Simulation summary

When β-BFe (Pnma) is calculated with r2SCAN+rVV10, the formation enthalpy is -0.26 eV/atom. Experimentally, it has a formation enthalpy of -71.2 kJ/mol, or -0.369 eV/atom (powder, 298 K).
We ran PBEsol on rock salt CTi and found that its isotropic shear modulus is 190 GPa, its orientation-averaged Young's modulus is 461 GPa, its effective isotropic Poisson ratio is 0.214, its c11 is 559 GPa, its c12 is 123 GPa and its c13 is 123 GPa. Experiment gives it a shear modulus of 193.1 GPa, a Young's modulus of 462 GPa (298 K, average value), a Poisson's ratio of 0.19 (face centered cubic), a C11 of 500 GPa (cubic, single crystal, 298 K) and a C12 of 113 GPa (NaCl structure).
We ran LDA on monoclinic Na6OS8Si3 (P21/c) and found that its a-axis length is 6.645 Å, its length of lattice vector b is 14.074 Å, its c is 17.078 Å and its ∠(a, c) is 112.73 °.
We ran r2SCANh on monoclinic I5LaO16V (P21/c) and found that its calculated Eg^dir is 2.96 eV.